Computed values

According to PW91, Pb2TiHfO6 (lead titanium hafnium oxide) [#38] (remark: doubtful: it includes the strain energy of another functional's geometry) has a formation enthalpy of -2.42 eV/atom.
According to DFT (PBEsol), the Mg-Sc-Ga compound MgSc2Ga2 [#127] ((001)-plane biaxial strain: +0.5%) has a cell volume per atom of 19.4 Å^3/atom. As measured, unstrained MgSc2Ga2 (P4/mbm) has a volume of 20.07 Å³/atom (293 K, diffraction).
At the r2SCAN meta-GGA level, PbHgSe2 (lead mercury selenide) [#156] (remark: doubtful: it includes the strain energy of another functional's geometry) shows a formation enthalpy of -0.27 eV/atom.
According to DFT (PBEsol), CaCo2O4 (calcium cobalt oxide) [#62] (uniaxial strain ∥ [100]: -1%) (remark: doubtful) has a hole eff. mass (directional harmonic avg.) of 7.017 mₑ.
According to r2SCAN meta-GGA, copper antimony disulphide [#12] has a density of states at the Fermi level of 0.097 states/eV per atom.
According to DFT (PBEsol), AuCu2I3 (gold copper iodide) [#156] (uniaxial strain ∥ [11-20]: -1.2%) has a cell volume per atom of 28.5 Å^3/atom.
According to PBE+D3(BJ), In3GaSe2S2 [P3m1] (-4.5% biaxial strain in the (0001) plane, other dimensions held) has a calculated direct band gap of 1.163 eV.
At the PBE+D3(BJ) level, Cs4BiNbCl12 (cesium bismuth niobium chloride) [#166] shows a calculated bandgap of 0.44 eV.
According to DFT (PBEsol), a two-dimensional structure of CoCrCl6 (cobalt chromium chloride) (uniaxial Δa/a0 = +1%, with a the shortest lattice vector) has an EA of 5.36 eV.
According to r²SCAN+rVV10, Hf2SSeTe2 [#156] (P3m1 ordering, 30% unlike pairs) (remark: doubtful: it includes the strain energy of another functional's geometry) has an energy relative to the P3m1 ordering with 20% unlike pairs of 6.557 meV/atom.
At the DFT (PBEsol) level, SiZr3O8 [#25] (remark: doubtful: it includes the strain energy of another functional's geometry) shows a formation enthalpy of -3.15 eV/atom.
At the HSE06@PBE level, MgZnO2 (magnesium zinc oxide) [#166] (uniaxially strained by -2.25% along [0001], zero transverse strain) shows a calculated direct band gap of 5.070 eV. In the lab, MgZnO2 (alloy, P63mc) shows a band gap of 4.5 eV (film).
At the MACE-MPA-0 (machine-learned potential) level, crednerite CuMnO2 (remark: not the ground state) shows a cell volume per atom of 12.3 Å^3/atom. In experiments on it, the volume is 11.38 Å³/atom (diffraction).
According to DFT-LDA, hcp metallic rhodium [#194] has a cell volume per atom of 13.3 Å^3/atom. Experimentally, Rh (Fm-3m) has a volume of 13.75 Å³/atom (diffraction).
According to PET-OMAD-S (machine-learned potential), In2AlPAs2 [P3m1] has a formation enthalpy of -0.26 eV/atom.
At the HSE06@PBE level, Zn2HfSnO6 [R3] (+0.8% biaxial strain in the (10-10) plane) shows a calculated direct band gap of 4.215 eV.